Computed values

formula	symmetry	system	experiment	method	remark	result
Sn4Ge3C	P-43m	-	-	LDA	-	enthalpy of formation 0.37 eV/atom
YScTa2O8	P2, no. 3	-1% uniaxial strain along [010]	-	PBEsol	-	d_max from Ta to its first coordination shell 2.179 Å; average strain perpendicular to the loading direction 0.191 %
indium(II) selenide	-	sheet	-	revPBE+D3(BJ)	-	ionisation energy 5.37 eV
ordered Sn0.25Si0.25Ge0.5O2	P-1, no. 2	-0.5% biaxial strain in the (001) plane	-	r2SCAN	-	unit-cell parameter a 4.439 Å; cell parameter along the b axis 5.267 Å; length of lattice vector c 5.305 Å; calculated density 6.101 g/cm^3; average nearest-neighbor distance ⟨dNN⟩ 1.837 Å; minimum first-shell coordination distance d_min of Si 1.779 Å
ordered NiSi0.25Ge0.75	Pm, no. 6	-1.6% biaxial strain in the (100) plane	-	MACE-MPA-0 (machine-learned potential)	-	strain energy Es 3.318 meV atom⁻¹; average in-plane normal stress (+ tensile, − compressive) -2.525 GPa
Cd3Al2Si3C2	P-6m2, no. 187	at 3 GPa	-	PBEsol	-	volume per atom 16.9 Å³ per atom
LiLaVAs2	Pmmm, no. 47	-	-	LDA	-	magnetic moment 0.34 μB per atom
B2 ruthenium monoaluminide	Pm-3m, no. 221	-2.4% uniaxial strain along [110]	-	PBEsol	without LO-TO splitting	maximum zone-center phonon frequency (no LO-TO splitting) 345 cm⁻¹
molybdenum	-	started as Fmmm	-	revTPSS	-	DOS within ~0.2 eV of EF 0.597 states/eV per atom; average Fermi velocity 7.935 10⁵ m/s; E − E_bcc 0.02 meV atom⁻¹
Ge2Si	Fm-3m	-	-	PBEsol	-	DOS within ~0.2 eV of EF 0.519 states/eV per atom; average Fermi velocity 11.19 10⁵ m/s
Sr3HfPb2O9	Cmmm, no. 65	-	-	r2SCAN	-	enthalpy of formation -2.47 eV/atom
SbTaO4	Cmmm, no. 65	-	-	PBEsol	-	incompressibility 162 GPa
fcc cobalt metal	-	-	volume 11.13 Å³/atom (291 K, diffraction)	EAM (force field)	-	volume per atom 11.2 Å³ per atom
ZnTiO3	Pm-3m	at 8 GPa	ZnTiO3 (R-3) at ambient pressure: band gap 3.06 eV	PBEsol	-	calculated band gap 0.00 eV
Pb2SnTiO6	P4mm	-	-	r2SCAN	-	electron effective mass 0.51 m0
B2NP	Ima2, no. 46	-	-	GFN1-xTB (tight binding)	-	harmonic mean of the directional hole effective masses 0.383 m0; modulus of rigidity (Hill average) 170.9 GPa; Young's modulus (Voigt–Reuss–Hill average) 414.7 GPa; maximum phonon frequency at Γ (simulation cell) 947.6 cm⁻¹; relative energy vs. R3m ordering -30.82 meV atom⁻¹